Computed values

Formula, Symmetry, Case, Method, Result, lab value
LiBiTi2O6, Pmm2, -, HSE06+BSE, binding energy E_b of the lowest-energy direct exciton 0.844 eV; energy of the first bright exciton 4.162 eV; refractive index at 589 nm including excitonic effects 2.344, -
orthorhombic Ag2PbS2Te, "Imm2, #44", -, TASK, mean density of states in a window of roughly ±0.2 eV centred on E_F 0.063 states/eV per atom, -
BaSn2F6, Immm, -, DD-r2SCANH, calculated band gap E_g 5.98 eV, -
orthorhombic Ga2BSb3, "Imm2, #44", -, HISS, calculated band gap E_g 0.81 eV, -
monoclinic SnTaSbO6, "C2, #5", -, r2SCAN, electron band mass 0.46 mₑ, -
tetragonal BSi2As, "I-42d, #122", at 3 GPa, HSE06, length of lattice vector a 5.035 angstrom; unit cell dimension c 9.945 angstrom; mass density 3.738 g cm⁻³; mean NN distance 2.096 angstrom; smallest first-neighbour distance of arsenic 2.369 angstrom; maximum distance from As to its first-shell neighbors 2.369 angstrom, -
orthorhombic iron monostannide, "Cmmm, #65", -, PBEsol, net magnetization 0.85 Bohr magnetons per atom, -
cubic Ni3Pb, "Pm-3m, #221", -, RPA@r2SCAN, formation energy per atom 0.10 eV atom⁻¹, -
tetragonal Y2Pd2O5, "P42/m, #84", -, r2SCAN, mean atomic volume 12.5 Å³ per atom, -
orthorhombic Ti4Zr4Bi3Sb, "Amm2, #38", -, r2SCAN, formation energy per atom -0.31 eV atom⁻¹, -
rhombohedral Sn2BiNbO6, "R3, #146", -, r2SCAN+rVV10, m_h* (harmonic average over directions) 0.607 mₑ, -
D022 NbPd3, -, -, r2SCAN-L, mean atomic volume 15.5 Å³ per atom, volume 15.01 Å³/atom (diffraction)
tetragonal Ta2Nb2Ru, "I4/mmm, #139", -, LDA, mean density of states in a window of roughly ±0.4 eV centred on E_F 0.649 states/eV per atom, -
Al2GeTe, I-42d, -, HSE06, calculated min. direct gap 1.629 eV; m_h* (harmonic average over directions) 0.228 mₑ, -
monoclinic CaMnSe2O8, "C2/m, #12", -, PBEsol, "Hill shear modulus 26.95 GPa; E_VRH 68.70 GPa; largest atomic spin magnetic moment 4.171 μB; Poisson's ratio (Voigt–Reuss–Hill average) 0.275; speed of sound (longitudinal, polycrystalline) 4.802 km s⁻¹; aggregate shear-wave velocity V_S 2.676 km s⁻¹", -
hexagonal TaNbC2, "P-6, #174", -, SOGGA, mean density of states in a window of roughly ±0.4 eV centred on E_F 0.508 states/eV per atom, -